First-principles data

When 1T-HfS2 (space group P-3m1) (+3.6% uniaxial strain along [1-100], other dimensions held) is calculated with r2SCAN+D3(BJ), the E_strained − E_unstrained is 12.86 meV/atom and the σ_uniaxial (tensile > 0) is 5.161 GPa.
We ran LDA on AgSc2In (space group P4/mmm) (remark: doubtful) and found that its average vF is 2.359 10⁵ m/s.
We ran r2SCAN on NaSrCaInBr6 (space group R3) (on the lattice of NaCaCdInBr6) and found that its static dielectric constant is 7.9.
We ran LDA+U on LaYV2O8 (space group I-4m2) and found that its CBM effective mass is 1.21 mₑ.
We ran LDA on MnP-type PtGe (+1.5% biaxial strain parallel to (100), zero out-of-plane strain) and found that its density of states N(E) averaged over approximately EF ± 0.2 eV is 0.286 states/eV per atom.
When MgTe (space group R3m) (at 1 GPa) is calculated with LDA, the mean atomic volume is 31.5 Å3/atom. Measurements on MgTe (P63mc) at ambient pressure find a volume of 32.42 Å³/atom (diffraction).
When Ga5NPAs3 (space group Cm) is calculated with r2SCAN (remark: doubtful: the gap is so narrow that the bands may be inverted), the CBM effective mass is 0.06 mₑ.
When Sn2TiSiO6 (space group R3) is calculated with rVV10, the lowest zone-center optical phonon frequency (negative if imaginary) is 109.0 cm^-1.
We ran r2SCAN on SrCu2SiS4 (space group I-42m) and found that its mean atomic volume is 19.7 Å3/atom.
When PtSe2 (space group R-3m) (at 0.5 GPa) is calculated with r2SCAN+D3(BJ), the lattice parameter a is 3.686 Å, the cell parameter along the c axis is 16.98 Å, the crystal density is 8.800 g/cc, the nearest-neighbor distance averaged over all atoms is 2.505 Å, the smallest first-neighbour distance of selenium is 2.505 Å and the distance from selenium to the furthest atom in its first coordination sphere is 2.505 Å. In the lab, PtSe2 (P-3m1) at ambient pressure shows a density of 9.53 g/cm³.
We ran PET-OMat-S (machine-learned potential) on MgHgZn2S4 (space group I-42m) and found that its formation energy per atom is -0.78 eV per atom.
When SnO2 (space group Pbca) ((001) biaxial strain, ε = +0.5%) is calculated with HSE06, the theoretical minimum direct band gap is 2.510 eV, the E_strained − E_unstrained is 0.330 meV/atom and the mean in-plane stress σ∥ (positive = tensile) is 0.926 GPa. Experimentally, SnO2 (P42/mnm) has a band gap of 3.6 eV (n-type).
When Nb2WTiC4 (space group Cm) is calculated with PBEsol, the formation energy per atom is -0.20 eV per atom.
When NaYSe2 (space group R-3m) is calculated with PET-MAD-S 1.6 (machine-learned potential), the mean atomic volume is 25.6 Å3/atom.
We ran r2SCAN-L on 4H-Ag ((0001) biaxial strain, ε = +2%) and found that its mean atomic volume is 18.2 Å3/atom. In the lab, unstrained Ag (P63/mmc) shows a volume of 18.04 Å³/atom (diffraction).
We ran PBEsol on CuHg2TlTe4 (space group Cm) and found that its lowest zone-center optical phonon frequency (negative if imaginary) is 19.05 cm^-1.
We ran r2SCAN on ZnAl2Te4 (space group P-42m) and found that its theoretical minimum direct band gap is 1.999 eV.
When CaMg2AsSb (space group P3m1) is calculated with GW (G₀W₀@HSE06), the theoretical minimum direct band gap is 2.127 eV.
We ran HSE06 on LuScNb2O8 (space group Cm) (with the lattice vectors of LuAlNb2O8) and found that its theoretical VBM–CBM gap is 4.97 eV.
We ran PET-OMat-S (machine-learned potential) on Mg2SnGeN4 (space group Pmn2_1) and found that its formation energy per atom is -0.50 eV per atom.
We ran LDA on epsilon-FeSi and found that its mean atomic volume is 10.5 Å3/atom.
When NaAg2TiF7 (space group Cm) is calculated with GW (G₀W₀@r2SCAN), the theoretical VBM–CBM gap is 4.65 eV.
We ran MS-B86bl on CaPbCdO2ICl (space group Cm) and found that its hole effective mass (harmonic mean over directions) is 1.341 mₑ and its mixing energy relative to CaPbCdO2Cl2 and CaPbCdO2I2 in the Cm structure is -3.796 meV/atom.
When Ni2PtAg3Bi6 (space group R-3) ((0001) biaxial strain, ε = -1%) is calculated with optB88-vdW, the density of states N(E) averaged over approximately EF ± 0.4 eV is 0.393 states/eV per atom.
We ran SevenNet-0 (machine-learned potential) on SrZnO2 (space group R-3m) ((10-10) biaxial strain, ε = +2%) and found that its E_strained − E_unstrained is 5.427 meV/atom and its mean in-plane stress σ∥ (positive = tensile) is 2.182 GPa.
We ran r2SCAN+rVV10 on MoN2F4 (space group P-1) (at 4 GPa) (remark: without LO-TO splitting) and found that its highest Γ-point phonon frequency is 2418 cm^-1.
When SnTiSe2Te2 (space group P3m1) is calculated with LDA, the formation energy per atom is -0.52 eV per atom.
When ZnTlAlS3Te (space group P1) is calculated with PBEsol (remark: doubtful), the static dielectric constant is 15.2.
When Zn3SnSeTe3 (space group P4/mmm) is calculated with PET-OMAD-S (machine-learned potential), the Hill-averaged shear modulus GH is 26.49 GPa, the E_VRH is 68.34 GPa, the single-crystal elastic constant C11 is 86.29 GPa, the single-crystal elastic constant C12 is 48.49 GPa, the single-crystal elastic constant C13 is 30.17 GPa and the single-crystal elastic constant C33 is 98.27 GPa.
When TiMo2Al (space group F-43m) is calculated with PBEsol+DMFT, the maximum dynamically screened moment of a d shell in the paramagnetic state is 0.225 μ_B, the largest equal-time local magnetic moment of any d shell is 1.781 μ_B and the quasiparticle mass enhancement is 1.165.
We ran HSE06 on hexagonal Mn3Ge (space group P63/mmc) (-2.25% uniaxial strain along [0001]) and found that its density of states N(E) averaged over approximately EF ± 0.2 eV is 0.478 states/eV per atom, its spin polarization near the Fermi level is -56.06 %, its largest local spin magnetic moment μ_spin is 4.247 μ_B, its E_strained − E_unstrained is 2.774 meV/atom and its σ_uniaxial (tensile > 0) is -2.305 GPa. Experiment gives unstrained Mn3Ge (hexagonal, breathing kagome, P63/mmc) an ordered moment of 2.2 μB (for Mn, 10 K, polarized neutron diffraction).
When YLu3Zr2P6 (space group Amm2) (+1.5% biaxial strain in the (010) plane) is calculated with r2SCAN, the lattice parameter a is 5.537 Å, the b-axis length is 5.437 Å, the cell parameter along the c axis is 16.59 Å, the crystal density is 6.530 g/cc, the nearest-neighbor distance averaged over all atoms is 2.712 Å and the smallest first-neighbour distance of lutetium is 2.719 Å.